* V3Se2 [I4/mmm]: DFT (LDA) bulk modulus 73 GPa
* rhombohedral titanium difluoride [R3m]: DD-PBE0 calculated energy gap 2.08 eV
* tetragonal PtPd2 [I4/mmm]: PBEsol+DMFT maximum dynamically screened moment of a d shell in the paramagnetic state 0.100 Bohr magnetons, largest instantaneous d-electron local moment 0.741 Bohr magnetons, quasiparticle mass renormalization 1.114
* rhombohedral ordered PbS0.2Se0.8 [R3m]: GW (G0W0 from r²SCAN) calculated energy gap 1.28 eV
* orthorhombic Hf2ZrGa3Al6 [Fmmm]: rMS-RPBEl density of states within about 0.4 eV of the Fermi energy 0.313 states/eV per atom
* rhombohedral ThOsH6 [R-3m]: DFT (r2SCAN) calculated smallest valence-to-conduction band gap at the same k-point 2.886 eV
* tetragonal ordered Ge0.25Si0.75 [P-4m2], +4.5% shear deformation between [100] and [001]: DFT (r2SCAN) mean NN distance 2.351 angstrom, d_min(Ge–first shell) 2.371 angstrom, distance from Ge to its farthest first-shell neighbor 2.419 angstrom
* trigonal discandium carbide [P-3m1], +1% isotropic strain within the (0001) plane: PET-OMat-S (machine-learned potential) (remark: without LO-TO splitting) highest-frequency Γ mode without LO–TO splitting 437 cm^-1
* Ga2Si2O7 [C2/m]: PET-OMAD-S (machine-learned potential) volume 10.4 Å3/atom
* monoclinic AgAuInAlS2Se2 [C2]: OFR2 effective mass of electrons 0.20 m_0
* SrFe2Sb2 [P-3m1]: DFT (r2SCAN) (remark: doubtful) formation enthalpy -0.24 eV atom⁻¹
* tetragonal TaSn2 [I4/mcm]: vdW-DF-cx calculated energy gap 0.00 eV
* Al4TiGeO10 [Amm2]: DFT (r2SCAN) softest optical mode frequency at q = 0 (negative if unstable) 164.6 cm^-1
* rhombohedral HgGa4P4S [R3m]: HLE17 calculated energy gap 1.64 eV
* orthorhombic Ti3SnO8 [C222]: DFT (LDA) enthalpy of mixing ΔH_mix from the I41/amd end members TiO2 and SnO2 24.66 meV atom⁻¹
* tetragonal W2SiP [P4mm]: rVV10 volume 14.4 Å3/atom
* SnGe [Cm]: DFT (PBEsol) density of states within about 0.2 eV of the Fermi energy 0.410 states/eV per atom, ⟨vF⟩ 6.131 10⁵ m/s
* tetragonal Ba2HFI2 [P-4m2]: DFT (r2SCAN) ρ_calc 5.198 g/cm^3, mean NN distance 2.997 angstrom, length of lattice vector a 4.710 angstrom, unit-cell parameter c 7.898 angstrom, average I-site bond length (9 nearest neighbors) 3.621 angstrom
* monoclinic MgZnCd2Te4 [Cm], -1.5% isotropic strain within the (010) plane: DFT (r2SCAN) static dielectric constant κ 9.6
* In3GaAlSb5 [Imm2]: DFT (r2SCAN) formation enthalpy -0.23 eV atom⁻¹
* kesterite CZGSe: B1WC calculated energy gap 1.10 eV; vs lab value: band gap = 1.38 eV (powder, diffuse reflectance)
* PtIr2Cu3 [P-6m2], +1.5% biaxial strain in the (0001) plane: DFT (r2SCAN) volume 13.6 Å3/atom
* RbCdYBr5Cl [P1]: DFT (r2SCAN) (remark: doubtful) reciprocal of the direction-averaged inverse hole effective mass 3.343 m_0
* tetragonal Y3Ru2In [P4/mmm]: WC volume 21.2 Å3/atom